{"formula": "tetragonal ordered Cd0.5Zn0.5Se", "sg": "P-4m2", "experiment": "Cd0.5Zn0.5Se (alloy, F-43m): band gap 2.1 eV (experimental value quoted from Adachi's 2009 compilation)", "xc": "PBE0@PBE", "calculated minimum direct energy gap [eV]": 2.374}
{"formula": "CuAu-ordered Ga0.5Al0.5N", "case": "+1% biaxial strain in the (001) plane", "xc": "revPBE", "calculated minimum direct energy gap [eV]": 2.823}
{"formula": "hexagonal KZnSb", "sg": "P63/mmc", "xc": "TASK", "calculated minimum direct energy gap [eV]": 1.586}
{"formula": "trigonal ordered In0.5Ga0.5N", "sg": "P3m1", "experiment": "In0.5Ga0.5N (alloy, wurtzite, P63mc): band gap 1.75 eV (film, 295 K, optical absorption)", "xc": "MS2", "calculated minimum direct energy gap [eV]": 0.338}
{"formula": "rock-salt CaSe", "sg": "Fm-3m", "case": "-3% biaxial strain in the (001) plane", "experiment": "unstrained CaSe (Fm-3m): smallest direct gap 4.9 eV (at an unstated temperature)", "xc": "PBEsol", "calculated minimum direct energy gap [eV]": 2.651}
{"formula": "FeSi-type RuSi", "sg": "P213", "experiment": "band gap 0.31 eV (activated resistivity)", "xc": "revTPSS", "calculated minimum direct energy gap [eV]": 0.354}
{"formula": "antifluorite Rb2Te", "sg": "Fm-3m", "case": "-3% uniaxial strain along [001], other dimensions held", "xc": "HSE06", "calculated minimum direct energy gap [eV]": 2.857}
{"formula": "cubic ZnO", "sg": "F-43m", "case": "at 3 GPa", "experiment": "ZnO (zinc blende, F-43m) at ambient pressure: band gap 3.27 eV", "xc": "HSE06@PBE", "calculated minimum direct energy gap [eV]": 2.504}
{"formula": "orthorhombic InBr", "sg": "Cmcm", "experiment": "smallest direct gap 2.33 eV (2 K, polarised reflection)", "xc": "HSE06@PBE", "calculated minimum direct energy gap [eV]": 1.460}
{"formula": "fluorite-type SrCl2", "case": "+1% biaxial strain in the (110) plane", "experiment": "unstrained SrCl2 (Fm-3m): band gap 7.5 eV", "xc": "PBE", "calculated minimum direct energy gap [eV]": 5.480}
{"formula": "sphalerite (ZnS)", "case": "+1.5% biaxial strain in the (001) plane", "experiment": "unstrained ZnS (sphalerite, F-43m): band gap 3.7 eV (0 K)", "xc": "GW (G0W0@PBE)", "calculated minimum direct energy gap [eV]": 3.251}
{"formula": "rhombohedral ordered GeS0.5Te0.5", "sg": "R3m", "case": "+1.5% biaxial strain in the (0001) plane", "xc": "LDA", "calculated minimum direct energy gap [eV]": 0.352}